Calculated properties

According to r²SCAN-L, Ir2Co7Ni (P3m1) (at 5 GPa) has a theoretical band gap of 0.00 eV.
According to optB88-vdW, ThSi2-type yttrium disilicide has a theoretical band gap of 0.00 eV. In experiments on YSi2 (phase not stated), the band gap is 0 eV (metallic, no gap).
At the vdW-DF2 level, Co13Fe3 (Amm2) shows a net moment of 1.71 μB/atom.
According to SOGGA11, Cs3H2F (Cmcm, no. 63) has a volume of 43.9 Å³/atom.
At the PBEsol level, RuCoCuAl (P4mm) (remark: without LO-TO splitting) shows a top optical phonon of 322 cm-1.
According to SevenNet-l3i5 (machine-learned potential), Ca2Ir4CdSi3 (P-4m2) has a volume of 18.0 Å³/atom.
According to TASK, TiAl3-type Pd3In (I4/mmm, no. 139) (uniaxial strain ε = +1.5% along [100]) has a density of states within about 0.2 eV of the Fermi level of 0.332 states/eV per atom and a mean Fermi velocity of 7.797 10⁵ m/s.
According to PET-OMat-S (machine-learned potential), CuHg2AlSe4 (I-42m) has an elastic constant C44 of 27.51 GPa, a Poisson's ratio (Hill average) of 0.331, a longitudinal speed of sound in a polycrystal of 3.453 km/s, a transverse speed of sound in a polycrystal of 1.735 km/s and an elastic Debye temperature of 195.1 K.
According to MACE-MPA-0 (machine-learned potential), TaRh3Co3Al (Amm2, no. 38) (remark: without LO-TO splitting) has a top optical phonon of 300 cm-1.
At the HISS level, Zr6Ge2N (P-31m, no. 162) ((11-20) plane strained biaxially by +1%) shows a theoretical band gap of 0.00 eV.
According to HSE06, Ag2CdGeS3Se (Cm) has an energy of formation of -0.43 eV/atom.
According to rVV10, C8H7SbTe2 (P21, no. 4) ((001)-plane biaxial strain: -1.5%, cell clamped out of plane) has an energy relative to the unstrained cell of 1.105 meV/atom and a mean in-plane stress, positive in tension of -0.871 GPa.
According to PBEsol, infinite-layer YNiO2 has a density of states within about 0.2 eV of the Fermi level of 0.318 states/eV per atom, a mean Fermi velocity of 5.000 10⁵ m/s and a spin polarisation near the Fermi level of -6.34 %.
At the r²SCAN level, ZnAlInS2Te2 (C2) shows a volume of 27.7 Å³/atom.
According to HSE06+D3, α-carbon monoxide has an onset of strong absorption (10 per μm) of 8.000 eV, a reflectance at 589 nm of 2.133 %, a refractive index at 589 nm of 1.342, an extinction coefficient at 589 nm of 0.000, a refractive index at 193 nm of 1.457 and an extinction coefficient at 193 nm of 0.000. Measurements on CO (P213) find a refractive index of 1.3 (film, at 632.8 nm, 20 K, laser interferometry).
According to SCAN, Sr3PbSn2O9 (P-3m1, no. 164) has an energy of formation of -2.28 eV/atom.
At the PBEsol level, V2Ta3Nb2C7 (R3m, no. 160) shows an energy of formation of -0.59 eV/atom.
According to r²SCAN, Al3RhCo4Ir4 (P2/m, no. 10) has a volume of 13.2 Å³/atom.
At the r²SCAN level, ZnNbF6 (Fm-3m, no. 225) ((001) plane strained biaxially by -0.5%) (remark: doubtful: the average over energy may be far from the value at the Fermi level itself, and can even change the other way) shows a density of states within about 0.2 eV of the Fermi level of 1.855 states/eV per atom.
At the PBEsol level, MgPd6Ga (P4/mmm) shows a density of 10.39 g/cm³, a mean distance to the nearest neighbour of 2.719 Å, a lattice constant a of 3.888 Å, a lattice constant c of 7.742 Å and a mean distance from the Pd site to its 12 nearest neighbours of 2.745 Å.
According to HSE06, K6H4ClF (C2/m, no. 12) has a theoretical smallest direct gap of 4.723 eV.
At the r²SCAN level, La4N2O3 (C2/m, no. 12) shows a volume of 19.3 Å³/atom.
According to PBEsol+D3(BJ), LiCdSeH (R-3m, no. 166) has a mean electron mass of 0.39 m_e.
At the PBEsol level, Zr3PtNiMnAl3 (P-6, no. 174) (remark: without LO-TO splitting) shows a top optical phonon of 316 cm-1.